First-principles data

Calculations on Ca2NI (R-3m) (-3% uniaxial strain along [11-20]) with HSE06@PBE yield a calculated electronic band gap of 3.29 eV.

Calculations on cubic scandium(III) nitride with PBE yield a cell volume per atom of 11.5 A^3/atom. In the lab, it shows a volume of 11.39 Å³/atom (diffraction).

Calculations on FeNi (Pm-3m) with LDA (VWN) yield an average DOS within approximately ±0.2 eV of the Fermi level of 1.716 states/eV per atom, an average Fermi velocity of 2.469 10⁵ m/s, a spin polarisation near the Fermi level of -79.10 % and a max. atomic spin moment ms of 2.757 μB. When FeNi (alloy, Fm-3m) is measured, the ordered moment is 2.6 μB (for Fe, neutron diffuse scattering).

Calculations on SnGeSeTe (Pmm2) (+0.75% biaxial strain in the (001) plane) with PBE yield an energy relative to the unstrained structure of 0.856 meV/atom and an average in-plane stress (tensile positive) of 0.628 GPa.

With PET-OMat-S (machine-learned potential), we obtain for MgZr11Si8 (P4/m) a modulus of rigidity (Hill average) of 82.78 GPa, a Hill-averaged Young's modulus of 202.5 GPa, a C11 of 239.3 GPa, a C12 of 54.35 GPa, a C13 of 81.45 GPa and a C33 of 186.7 GPa.

Calculations on CuZr (Pm3̄m) (+1.5% biaxial strain in the (111) plane) with SevenNet-0 (machine-learned potential) yield a cell volume per atom of 17.8 A^3/atom.

With LDA, we obtain for Ba2CdOsO6 (Fm-3m) (at 3 GPa) a calculated electronic band gap of 0.00 eV.

Calculations on SrCaCd4As4 (C2/m) with PET-OMAD-S (machine-learned potential) (remark: without LO-TO splitting) yield a highest-frequency Γ mode without LO–TO splitting of 190 cm^-1.

With PBE+D3, we obtain for In₄Te₂SeS (P3m1) (-1% uniaxial strain along [11-20]) a cell volume per atom of 32.4 A^3/atom.

With r²SCAN, we obtain for simple cubic Bi (Pm-3m) (remark: doubtful: it includes the strain energy of another functional's geometry) a structural energy difference relative to the C2/m form of -15.99 meV/atom.

With SevenNet-l3i5+D3(BJ) (machine-learned potential), we obtain for LiBiO2 (R-3m) (remark: without LO-TO splitting) a highest-frequency Γ mode without LO–TO splitting of 457 cm^-1.

Calculations on PbSi2CGe2 (Imm2) (on the lattice of SnSi2CGe2) with r²SCAN yield an average DOS within approximately ±0.2 eV of the Fermi level of 0.261 states/eV per atom.

With MACE-MPA-0+D3(BJ) (machine-learned potential), we obtain for Y₄As₂Se₃ (P6̄m2) a lowest zone-center optical phonon frequency (negative if imaginary) of -40.92 cm^-1.

Calculations on diamond-cubic Ge (Fd-3m) with LDA yield a K0 of 73 GPa. When it is measured, the bulk modulus is 75 GPa (diamond, single crystal, adiabatic).

Calculations on CsCl-type ruthenium monoaluminide (+1% biaxial strain in the (111) plane) with rev-vdW-DF2 yield a cell volume per atom of 13.7 A^3/atom. In the lab, unstrained RuAl (Pm-3m) shows a volume of 13.39 Å³/atom (diffraction).

With PBE, we obtain for HfNbS4 (P-4m2) a calculated electronic band gap of 0.00 eV.

With PBEsol, we obtain for Sc₃InGa₂N₆ (Cm) (-1.5% biaxial strain in the (001) plane) a hole effective mass (harmonic mean over directions) of 0.653 m_e, an energy relative to the unstrained structure of 4.978 meV/atom and an average in-plane stress (tensile positive) of -5.120 GPa.

With WC, we obtain for PbSnTe2 (Pmma) (+1% biaxial strain in the (001) plane) (remark: doubtful) an average DOS within approximately ±0.2 eV of the Fermi level of 0.097 states/eV per atom.

With rVV10, we obtain for Mo₃CrS₄Se₄ (P3m1) (+0.8% uniaxial strain along [11-20]) a strain averaged over the two transverse directions of -0.175 %.

Calculations on In₂GaAlO₆ (R3) with SevenNet-0 (machine-learned potential) yield a cell volume per atom of 11.1 A^3/atom.

With PBE0, we obtain for SnGeTe₂ (R3m) a calculated electronic band gap of 0.96 eV.

With MACE-MPA-0 (machine-learned potential), we obtain for Co₂Cu₃Al₃ (P6̄m2) an E_form of -0.17 eV per atom.

With PBEsol, we obtain for InGaAl4N6 (P3m1) (+2.4% biaxial strain in the (11-20) plane) a hole effective mass (harmonic mean over directions) of 0.684 m_e, an energy relative to the unstrained structure of 14.84 meV/atom and an average in-plane stress (tensile positive) of 8.703 GPa.

Calculations on cubic Laves phase Be₂Ta (at 3 GPa) with r²SCAN yield a lowest zone-center optical phonon frequency (negative if imaginary) of 182.9 cm^-1.

With LAK, we obtain for willemite-II trisilicon tetranitride (I4̄3d) a structural energy difference relative to the P63/m form of 115.7 meV/atom.

Calculations on RhPt (R3̄m) (-4.5% biaxial strain in the (10-10) plane, other dimensions held) with PBE yield an average DOS within approximately ±0.2 eV of the Fermi level of 1.510 states/eV per atom, an average Fermi velocity of 4.656 10⁵ m/s, an energy relative to the unstrained structure of 129.6 meV/atom and an average in-plane stress (tensile positive) of -35.68 GPa.

With PET-OMAD-S (machine-learned potential), we obtain for Ti₅Ge₃ (P6₃/mcm) (-3% uniaxial strain along [1-100]) a cell volume per atom of 15.5 A^3/atom. As measured, unstrained Ti5Ge3 (P63/mcm) has a volume of 16.06 Å³/atom (diffraction).

Calculations on FeCo₂Pt (Pmmm) with PET-OMat-S (machine-learned potential) yield a cell volume per atom of 12.4 A^3/atom.

Calculations on Ba2TiSnO6 (P4/mmm) with HSEsol (remark: doubtful: it includes the strain energy of another functional's geometry) yield a total energy with respect to the Pmm2-ordered phase of 3.145 meV/atom.

With PBE, we obtain for Hf₂AgCd (P4mm) (+3% biaxial strain in the (001) plane) (remark: doubtful: differences from other cells or methods may come from unequal k-meshes, smearings or other settings; without LO-TO splitting) a highest-frequency Γ mode without LO–TO splitting of 154 cm^-1.

Calculations on Sc₃InN₄ (R3̄m) (+0.75% uniaxial strain along [1-100]) with CHGNet 0.3.0 (machine-learned potential) yield an energy relative to the unstrained structure of 0.352 meV/atom and a uniaxial stress σ (positive in tension) of 1.293 GPa.

With RPBE, we obtain for Y₂TaNbO₈ (C2) a me* of 3.27 m_e.